Simulation summary

r2SCAN meta-GGA predicts that CaNb2O6 [C2/m] (biaxial ε∥ = -1%, (001) plane) has a volume of 13.6 Å³ per atom. In the lab, unstrained CaNb2O6 (Pbcn) shows a volume of 12.41 Å³/atom (diffraction).
r2SCAN meta-GGA gives AlGaTe3 [Cc] (biaxial ε∥ = -2%, (100) plane) (remark: without LO-TO splitting) a top optical phonon of 345 cm⁻¹.
HSE06 hybrid DFT gives LuScGe2O7 [C2] a mean distance from the Lu site to its 6 nearest neighbours of 2.246 Å.
r2SCAN meta-GGA gives Pb4CdSTe4 [R-3m] (+3% [1-100] uniaxial strain, lateral dimensions fixed) an energy relative to the unstrained cell of 5.365 meV/atom and a uniaxial stress, positive in tension of 1.644 GPa.
GGA-PBEsol predicts that tetragonal scheelite BiVO4 [I41/a] (under uniaxial strain of +2% in the [001] direction) has a static permittivity of 58.9. Experiment gives unstrained BiVO4 (monoclinic scheelite) a static permittivity of 68 (ceramic, at microwave frequency).
r2SCAN+D3(BJ) predicts that BaTiF6 [R-3m] (+2.4% uniaxial strain along [11-20]) has a volume of 14.3 Å³ per atom.
PBEsol+SOC gives Ga2FeAsS3 [Cm] (remark: not the ground state) a density of states within about 0.2 eV of the Fermi level of 0.581 states/eV per atom, a largest spin moment on one atom of 3.318 μB and a largest orbital moment on one atom, in size of 0.068 μB.
MACE-MPA-0 (machine-learned potential) gives RuPb4P4 [P1] an energy of formation of 0.11 eV per atom.
GGA-PBEsol gives In2Al2As3Bi [Pmm2] a bulk modulus of 56 GPa.
SevenNet-0 (machine-learned potential) predicts that MoNi2Al [P63/mmc] has a lowest optical phonon at the zone centre (negative if imaginary) of 79.17 cm⁻¹.
r2SCAN meta-GGA predicts that TiIr2In [I4/mmm] has an energy of formation of -0.67 eV per atom.
PET-OMat-S+D3(BJ) (machine-learned potential) predicts that RbNaZnS2 [C2/c] has a volume of 24.9 Å³ per atom.